According to r2SCAN+rVV10, tetragonal NbCo<sub>2</sub>B<sub>2</sub> (space group I4/mmm, #139) has a density of states within about 0.2 eV of the Fermi level of 0.544 states/eV per atom.

At the r2SCANh level, tetragonal Pt<sub>2</sub>SSe (space group P-4m2, #115) (under uniaxial strain of -1% in the [110] direction) shows a calculated band gap of 1.2 eV.

According to LMBJ, NaKH2 (space group R3m) has a mean electron effective mass of 0.72 electron masses.

At the GGA-PBEsol level, ZnV2O6 (space group C2) shows a mean distance from V to its 2 nearest neighbours of 1.655 Å.

At the HSE06 hybrid DFT level, ZnCdSe2 (space group Cm) shows a formation energy of -0.8 eV per atom.

According to r2SCAN-L, Al2S3 (space group R-3) has an energy relative to the I41md structure of 25.83 meV/atom.

At the MS1 level, rhombohedral NiCu<sub>2</sub>In<sub>4</sub> (space group R-3m, #166) shows a calculated band gap of 0.0 eV.

According to PET-OMat-S (machine-learned potential), tetragonal YNi<sub>2</sub>GeAs (space group I4mm, #107) has a lowest optical phonon at the zone centre (negative if imaginary) of 64.24 cm⁻¹.

At the rVV10 level, ZrSnS2Se2 (space group Pm) (at 6 GPa) shows a calculated band gap of 0.0 eV.

At the evGW@r2SCAN level, monoclinic BaSiP<sub>2</sub>O<sub>8</sub> (space group C2/m, #12) (3 GPa) shows a calculated smallest direct gap of 9.064 eV.

At the PBEsol+D3 level, GaPO4 (space group I-4) (remark: doubtful: it relaxed to a cell whose proportions differ from the given one's by over 8%) shows a volume of 13 Å³ per atom. Experimentally, GaPO4 (P3121) has a volume of 12.74 Å³/atom (293 K, diffraction).

According to GGA-PBEsol, orthorhombic WMoGe<sub>2</sub>Si<sub>2</sub> (space group Amm2, #38) (remark: without LO-TO splitting) has a highest zone-center phonon frequency of 377 cm⁻¹.

At the HSE06 hybrid DFT level, orthorhombic Fe<sub>2</sub>BiSbO<sub>8</sub> (space group Immm, #71) (remark: not the ground state) shows a net magnetic moment of 0.8 μB per atom.

At the r2SCAN+D3(BJ) level, rhombohedral SbN<sub>9</sub> (space group R-3, #148) (2 GPa) shows a volume of 13 Å³ per atom.

At the r2SCAN meta-GGA level, thortveitite (scandium disilicate) (12 GPa) shows a lattice constant a of 6.428 Å, a lattice constant b of 8.235 Å, a lattice constant c of 4.604 Å, a density of 3.594 g/cm³, a mean distance to the nearest neighbour of 1.687 Å and a shortest distance from Sc to its first shell of neighbours of 2.047 Å. Measurements on Sc2Si2O7 (C2/m) find a = 6.503, b = 8.498, c = 4.682 Å (structure refinement, on the paper's own axes). Measurements on Sc2Si2O7 (C2/m) at ambient pressure find a density of 3.39 g/cm³.

According to HSE06 hybrid DFT, tetragonal Fe<sub>4</sub>Ni<sub>5</sub> (space group I4/mmm, #139) (remark: doubtful: it relaxed to a cell whose proportions differ from the given one's by over 8%) has a calculated band gap of 0.0 eV.

At the BLYP level, rhombohedral CsRhS<sub>2</sub> (space group R-3m, #166) (remark: doubtful: it includes the strain energy of another functional's geometry) shows a formation energy of -0.8 eV per atom.

At the PET-OMat-S (machine-learned potential) level, tetragonal Sc<sub>2</sub>AsN (space group P4/mmm, #123) shows a shear modulus (Hill average) of 73.42 GPa, a Young's modulus (Hill average) of 179.7 GPa, an elastic constant C11 of 205.4 GPa, an elastic constant C12 of 72.27 GPa, an elastic constant C13 of 44.24 GPa and an elastic constant C33 of 242.0 GPa.

At the WC level, tetragonal Ga<sub>5</sub>P<sub>3</sub>Sb<sub>2</sub> (space group I-4m2, #119) (remark: doubtful: it includes the strain energy of another functional's geometry) shows a formation energy of -0.2 eV per atom.

According to GGA-PBEsol, tetragonal BaZnGa<sub>2</sub>Al (space group I-4m2, #119) (under uniaxial strain of -1% in the [001] direction) has a lowest optical phonon at the zone centre (negative if imaginary) of 71.53 cm⁻¹.

At the HSE06 hybrid DFT level, monoclinic Ba<sub>3</sub>SrCu<sub>4</sub>Sb<sub>4</sub> (space group C2/m, #12) shows a volume of 29 Å³ per atom.

At the PET-OMAD-S (machine-learned potential) level, tetragonal SrCa<sub>2</sub>LiN (space group P4/mmm, #123) shows a lowest optical phonon at the zone centre (negative if imaginary) of 106.0 cm⁻¹.

According to HSE12, trigonal Nb<sub>6</sub>CN<sub>2</sub> (space group P312, #149) has a calculated band gap of 0.0 eV.

According to GGA-PBEsol, orthorhombic Ga<sub>3</sub>PAs<sub>2</sub> (space group Imm2, #44) has a formation energy of -0.3 eV per atom.

At the PET-OMat-S (machine-learned potential) level, cubic barium disilicide shows a volume of 26 Å³ per atom. As measured, BaSi2 (P-3m1) has a volume of 25.20 Å³/atom (diffraction).

According to DD-r2SCANH, monoclinic Sc<sub>4</sub>Te<sub>3</sub>SeS<sub>3</sub> (space group C2, #5) has a calculated smallest direct gap of 1.772 eV.

According to r2SCAN meta-GGA, Nb2IrCu (space group P4/mmm) has a density of states within about 0.2 eV of the Fermi level of 0.933 states/eV per atom, a Drude plasma energy (mean over directions) of 6.281 eV, a Drude plasma energy (in the basal plane) of 6.730 eV, a Drude plasma energy (along c) of 5.272 eV, a resistivity times mean free path, ρλ (mean over directions) of 6.717 10⁻¹⁶ Ω m² and a resistivity times mean free path, ρλ (in the basal plane) of 5.750 10⁻¹⁶ Ω m².

According to r2SCAN meta-GGA, monoclinic CuAl<sub>2</sub>Se<sub>3</sub>I (space group Cm, #8) has a static dielectric constant of 8.

According to r2SCAN meta-GGA, trigonal LaYCu<sub>2</sub>Ge<sub>2</sub> (space group P-3m1, #164) has a resistivity times mean free path, ρλ (along c) of 66.78 10⁻¹⁶ Ω m².

According to HSE12s, monoclinic Mn<sub>4</sub>S<sub>3</sub>Te (space group Cm, #8) (lattice fixed to that of Cd<sub>4</sub>S<sub>3</sub>Te) has a net magnetic moment of 2.5 μB per atom.

According to WC, Hf4Nb4Ni3Pd (space group I4mm) (remark: doubtful: it includes the strain energy of another functional's geometry) has an energy of mixing from HfNbPd and HfNbNi in the P4/nmm structure of 9.971 meV/atom.

According to DFT-LDA, tetragonal ZrCoNiSi<sub>2</sub> (space group I-4m2, #119) (+2% strain along the [001] axis, no transverse cell relaxation) has a net magnetic moment of 0.1 μB per atom.